At the DFT (r2SCAN) level, NaCu₃Hf₂O₆ (C2/m, monoclinic) shows a bulk modulus K of 114 GPa.
At the DFT (r2SCAN) level, Ca₂GeN₂ (P4₂/mbc, tetragonal) shows a bulk modulus K of 86 GPa.
According to DFT (r2SCAN), LiCuMg10Zn16Te27 (R3m) has a bulk modulus K of 43 GPa.
At the DFT (r2SCAN) level, K₂CaTaAs₃ (Pnma, orthorhombic) shows a bulk modulus K of 22 GPa.
At the r2SCAN+rVV10 level, Pd₂Cd₃ (P2/m, monoclinic) shows a bulk modulus K of 115 GPa.
At the DFT (r2SCAN) level, CsPt₂CuSi (I-4m2, tetragonal) shows a bulk modulus K of 28 GPa.
At the DFT (r2SCAN) level, La15TcO16Se4S8 (Pmm2) shows a bulk modulus K of 80 GPa.
At the r2SCAN+rVV10 level, CuAlS₂ (copper aluminum disulfide) (P3m1, trigonal) shows a bulk modulus K of 102 GPa. Experiment gives CuAlS2 (I-42d) a bulk modulus of 99 GPa (300 K, X-ray diffraction under pressure).
At the DFT (r2SCAN) level, K₂MoO₃S (C2/m, monoclinic) shows a bulk modulus K of 26 GPa.
At the r2SCAN+rVV10 level, Na7CuSi8O8N8 (P1) shows a bulk modulus K of 109 GPa.
According to DFT (r2SCAN), AlBO₃ (aluminum orthoborate) (Pnma, orthorhombic) has a bulk modulus K of 215 GPa. Experimentally, AlBO3 (R-3c) has a bulk modulus of 207.2 GPa (synchrotron powder XRD in a diamond anvil cell at room temperature).
At the r2SCAN+rVV10 level, Na3Al16Ge2 (Cmmm) shows a bulk modulus K of 49 GPa.
According to DFT (r2SCAN), Sc35Al12N25 (C2/m) has a bulk modulus K of 142 GPa.
According to DFT (r2SCAN), NaNi₃₄Zn₂₃GaGe₅ (Amm2, orthorhombic) has a bulk modulus K of 163 GPa.
According to r2SCAN+rVV10, Hf5Pt2Cu3In3Sn2 (Cm) has a bulk modulus K of 131 GPa.
According to DFT (r2SCAN), Ru₄Cu (P-3m1, trigonal) has a bulk modulus K of 282 GPa.